Computed values

MgZr₃C₂ (space group P6₃/mmc)
functional: PET-OMat-S (machine-learned potential)
volume: 17.1 A^3/atom

CoRuAs (space group F4̄3m)
functional: PET-OMat-S (machine-learned potential)
volume: 14.5 A^3/atom

Ti3Si5C8 (space group P3m1), -2% biaxial strain in the (11-20) plane
functional: MACE-MPA-0 (machine-learned potential)
volume: 11.2 A^3/atom

Ag₂TiF₆ (space group P3̄1m)
functional: rMS-RPBEl
volume: 15.8 A^3/atom

Te₂O₃F₂ (space group P1̄), uniaxial strain ∥ [100]: +2.4%
functional: rev-vdW-DF2
volume: 14.4 A^3/atom

YB₆ (space group Pm3̄m), +2% (110) biaxial strain
functional: PBEsol
volume: 9.9 A^3/atom

MgIn2ZnSn2 (space group Ibam)
functional: r²SCAN
volume: 24.6 A^3/atom

Al₂B₃As₃Sb₂ (space group Imm2), uniaxial strain ∥ [010]: +3%
functional: PET-OMat-S (machine-learned potential)
volume: 19.8 A^3/atom

Ta4SnC2Se (space group P-6m2), +1.5% uniaxial strain along [1-100]
functional: PBEsol
volume: 15.0 A^3/atom

Zr₃Si₅C₈ (space group P3m1)
functional: PBEsol
volume: 12.4 A^3/atom

V₇Ag (space group I4/mmm)
functional: PET-OMAD-S (machine-learned potential)
volume: 13.4 A^3/atom

TaMo₆ (space group R3̄m)
functional: PBEsol
volume: 15.6 A^3/atom

Al₆MoO₁₂ (space group R3̄)
functional: MS1
volume: 9.1 A^3/atom

Pb2CuReO6 (space group Fm-3m)
functional: PET-OMat-S (machine-learned potential)
volume: 13.2 A^3/atom

TaW3Se8 (space group Pmm2), -1.6% biaxial strain in the (010) plane
functional: r²SCAN+D3(BJ)
volume: 20.3 A^3/atom

Co₂AuSn (space group P4/mmm)
functional: PBEsol
volume: 14.0 A^3/atom

Y3PdNiCuIn3 (space group P-6)
functional: PBEsol
volume: 20.3 A^3/atom

IrAuCd₂In₂ (space group P4/mmm)
functional: PBEsol
volume: 21.9 A^3/atom

MnFeCo2Pd6 (space group P21/m)
functional: SevenNet-l3i5 (machine-learned potential)
volume: 14.1 A^3/atom

Ni3Cu6Sn2Bi (space group P3m1)
functional: SevenNet-l3i5 (machine-learned potential)
volume: 14.8 A^3/atom

C₉H₆AuClN₃PS₃ (space group P1̄), under 4 GPa pressure
functional: r²SCAN+D3(BJ)
volume: 11.6 A^3/atom
experiment: C9H6AuClN3PS3 (P-1) at ambient pressure: volume 14.09 Å³/atom (100 K, diffraction)

Y₄CoCuS₂ (space group Amm2), -3% (001) biaxial strain
functional: PBEsol
volume: 19.5 A^3/atom

Ti₂Br₅Cl (space group Amm2)
functional: r²SCAN+D3(BJ)
volume: 27.5 A^3/atom

RbMnCl₃ (space group P4/mbm), parallel magnetic moments
functional: PBEsol
volume: 24.8 A^3/atom